DFT results

triclinic NiPtAl<sub>12</sub> (#2) was studied in DFT-r2SCAN, where its longest Ni–neighbour distance in the first coordination sphere equals 2.921 Å.
cubic potassium hexafluoropalladate(IV) (K<sub>2</sub>PdF<sub>6</sub>) (#225) was studied in DFT-PBEsol, where its isotropic shear modulus μ (Hill approximation) equals 9.93 GPa, its Young's modulus (Voigt–Reuss–Hill average) equals 25.61 GPa, its elastic stiffness constant C<sub>11</sub> equals 33.74 GPa, its elastic stiffness constant C<sub>12</sub> equals 13.60 GPa and its elastic stiffness constant C<sub>44</sub> equals 9.84 GPa.
Within DFT-HSE06, cubic Fe<sub>2</sub>MnNi (#225) (at the lattice parameters of Fe<sub>2</sub>MnPt) is found to have a net magnetic moment μ of 3.0 Bohr magnetons per atom.
Within DFT-PBEsol, α-silver gallium oxide ((0001) biaxial strain, ε = +0.75%) is found to have a strain energy per atom of 1.046 meV atom⁻¹ and an average in-plane stress (tensile positive) of 2.184 GPa.
rhombohedral AlSCl (#160) (uniaxial strain ∥ [11-20]: -0.8%) was studied in rev-vdW-DF2, where its median optical excitation energy equals 7.593 eV, its strain energy per atom equals 0.407 meV atom⁻¹ and its uniaxial stress (tension positive) equals -0.652 GPa.
tetragonal Co<sub>4</sub>AgSn<sub>5</sub> (#123) was studied in DFT (LDA), where its average DOS within approximately ±0.2 eV of the Fermi level equals 0.826 states/eV per atom, its spin polarization P close to the Fermi level equals -41.63 % and its largest single-site spin moment (m<sub>max</sub>) equals 0.487 Bohr magnetons.
monoclinic nickel thiophosphate (NiPS<sub>3</sub>) (#12) was studied in r²SCAN+rVV10, where its m<sub>h</sub>* (harmonic average over directions) equals 1.006 m₀ and its largest single-site spin moment (m<sub>max</sub>) equals 1.356 Bohr magnetons. In the lab, it shows an ordered moment of 1.05 μB (monoclinic layered honeycomb, for Ni, quoted from earlier experiment).
cubic Ta<sub>3</sub>Sn (#223) was studied in DFT-PBEsol, where its bulk elastic modulus equals 193 GPa.
Within DFT-r2SCAN, KAuCl4 (C2/c) is found to have a mean distance between the potassium site and the 10 closest atoms of 3.415 Å.
orthorhombic Ta<sub>4</sub>WCr<sub>3</sub>N<sub>4</sub> (#38) was studied in DFT-r2SCAN, where its heat of formation equals -0.8 eV per atom.
Within BEEF-vdW, Sc3GaO (C2/c) (remark: doubtful: it includes the strain energy of another functional's geometry) is found to have a structural energy difference relative to the Pm-3m form of 91.89 meV atom⁻¹.
tetragonal Mg<sub>2</sub>Co<sub>2</sub>Sn (#127) was studied in DFT-PBEsol, where its net magnetic moment μ equals 0.2 Bohr magnetons per atom.